compound; space group; theory; result; experimental value
tetragonal CeCuNTe; P4/nmm, no. 129; DFT (r2SCAN); mean electron effective mass 8.30 electron masses; -
triclinic C22H20Mn2N4O12P2; P-1, no. 2; r²SCAN+rVV10 shifted to the HSE06 gap; "refractive index at long wavelengths 1.70; electronic permittivity 2.89; refractive index at 589 nm 1.74; birefringence at long wavelengths 0.322; birefringence at 589 nm 0.362; Abbe number 25"; -
C18H9BO3; C2/c; r²SCAN+rVV10; mean electron effective mass 2.70 electron masses; -
orthorhombic ZrNi2Ir; Pmmn, no. 59; DFT (r2SCAN); "states at the Fermi level per eV per atom of its element (Zr 4d) 0.29; states at the Fermi level per eV per atom of its element (Ni 3d) 0.73; states at the Fermi level per eV per atom of its element (Ir 5d) 0.59"; -
hexagonal La2RhSi3; P6/mmm, no. 191; DFT (r2SCAN); mean interband ε2 from 800 to 2500 nm 21; -
triclinic CaCuW2O8; P-1, no. 2; hybrid DFT (HSE06); calculated band gap 3.61 eV; -
monoclinic Eu5Pd2; C2/c, no. 15; DFT (r2SCAN); "mean Bader basin volume (Eu) 29.0 Å³; mean Bader basin volume (Pd) 38.4 Å³"; -
orthorhombic LuNiGa; Pnma, no. 62; DFT (r2SCAN); "electrons per atom (filled shells, Ga 4s) 1.1; band centre from the Fermi level (filled shells, Ga 4s) -6.83 eV; electrons per atom (filled shells, Ga 4p) 2.5; band centre from the Fermi level (filled shells, Ga 4p) -2.65 eV"; -
trigonal Cs3TlMn2Cl8; P-3m1, no. 164; r²SCAN+U+rVV10 shifted to the HSE06 gap; "refractive index at long wavelengths 1.70; electronic permittivity 2.90; refractive index at 589 nm 1.73; birefringence at long wavelengths 0.051; birefringence at 589 nm 0.055; Abbe number 31"; -
YAuZn3; P21/m; DFT (r2SCAN); "reflectance (450 nm) 60 %; reflectance (550 nm) 65 %; reflectance (633 nm) 65 %; reflectance (650 nm) 66 %"; -
trigonal K3I2Br; P-3m1, no. 164; hybrid DFT (HSE06); "calculated least direct gap 4.94 eV; calculated band gap with spin-orbit coupling 4.60 eV; calculated least direct gap with spin-orbit coupling 4.60 eV"; -
Mg3Au2Zn9; Immm; DFT (r2SCAN); "reflectance (450 nm) 72 %; reflectance (550 nm) 75 %; reflectance (633 nm) 76 %; reflectance (650 nm) 76 %"; -
monoclinic Rb2KNpF6; P21/c, no. 14; r²SCAN+U; "sizes of spin moments (with spin-orbit coupling, Np) 3.32 μB; net spin moment (with spin-orbit coupling) 3.88 μB per formula unit"; -
monoclinic Na3Al(PO4)2; C2/m, no. 12; DFT (r2SCAN); distance to the next valence band 0.47 eV; -
orthorhombic Ca2Co2Rh3B4; Fmmm, no. 69; DFT (r2SCAN); "nearest neighbours (Co–B) 1.98 Å; nearest neighbours (Rh–B) 2.16 Å; nearest neighbours (Ca–B) 2.82 Å"; -
orthorhombic Fr2NaInAs2; Ibam, no. 72; r²SCAN+rVV10; formation energy -0.65 eV per atom; -
triclinic (C8H14N2)Br2; P-1, no. 2; r²SCAN+rVV10; volume 9.7 Å³ per atom; volume = 10.23 Å³/atom (293 K, diffraction)
CsPu(PO4)2; P-3; r²SCAN+U; "field gradient Vzz (Cs) 8.45 ×10²¹ V/m²; field gradient's asymmetry (Cs) 0.00; quadrupole coupling size (Cs) 0.701 MHz; highest NQR line (Cs) 0.150 MHz; field gradient Vzz (P) -4.87 ×10²¹ V/m²; field gradient's asymmetry (P) 0.00"; -
tetragonal Ba2PtAu3Ga4; P-4m2, no. 115; DFT (r2SCAN); "reflectance (450 nm) 57 %; reflectance (550 nm) 69 %; reflectance (633 nm) 68 %; reflectance (650 nm) 68 %"; -
monoclinic CoNiPd; C2/m, no. 12; DFT (r2SCAN); "quadrupole coupling size (Ni) 6.41 MHz; highest NQR line (Ni) 3.42 MHz; field gradient Vzz (Pd) -1.93 ×10²¹ V/m²; field gradient's asymmetry (Pd) 0.96; quadrupole coupling size (Pd) 30.9 MHz; highest NQR line (Pd) 8.22 MHz"; -
monoclinic Ca2RhPuO6; P21/c, no. 14; r²SCAN+U; "electrons per atom (filled shells, Rh 4d) 7.2; band centre from the valence band top (filled shells, Rh 4d) -2.45 eV; electrons per atom (filled shells, Pu 6d) 1.6; band centre from the valence band top (filled shells, Pu 6d) -4.44 eV; electrons per atom (filled shells, Pu 5f) 4.8; band centre from the valence band top (filled shells, Pu 5f) -2.28 eV"; -
monoclinic Rb3CeSc2Se6; C2/m, no. 12; r²SCAN+rVV10; "distance to the next valence band of its spin 1.43 eV; distance to the valence top of the other spin 1.39 eV"; -
CuSe3Br; Pmna; hybrid DFT (HSE06); calculated band gap 1.94 eV; CuSe3Br (phase not stated): optical gap = 2.0 eV (single crystal, 298 K, approximate value, spectral reflectance)
C4H8Br2CdN8; P21/c; r²SCAN+rVV10; mean electron effective mass 0.76 electron masses; -
tetragonal CuPd2F6; P42/mnm, no. 136; hybrid DFT (HSE06); calculated band gap 3.11 eV; -
triclinic Ca2(SO3)(SO4); P-1, no. 2; DFT (r2SCAN); calculated least direct gap 5.28 eV; -
NiAs-type NbS; P63/mmc, no. 194; DFT (r2SCAN); "absorption of a small sphere in water (400 to 700 nm) 16 μm²/μm³; absorption of a small sphere in water (700 to 1350 nm) 4.8 μm²/μm³"; -
Ti2Ta4Ga3C3; C2/c; DFT (r2SCAN); formation energy -0.71 eV per atom; -
β-Co2As2O7; C2/m, no. 12; r²SCAN+U; "hole mass (at 2° from the normal to the ab plane) 6.4 m_e; hole mass (at 2° from a) 17 m_e; hole mass (along b) 18 m_e"; -
monoclinic RbTlFeCl5; C2/c, no. 15; r²SCAN+U+rVV10; formation energy -1.36 eV per atom; -
NiPd12Al3; P4/mmm; DFT (r2SCAN); "nearest neighbours (Ni–Pd) 2.71 Å; nearest neighbours (Pd–Pd) 2.71 Å; nearest neighbours (Pd–Al) 2.72 Å"; -
La6FeGe2S14; P3; DFT (r2SCAN); mean electron effective mass 6.90 electron masses; -